Calculations on scheelite-type calcium molybdate with RS-DDH yield a calculated E_g (direct) of 5.796 eV. Experiment gives it a band gap of 3.87 eV (powder, optical band gap).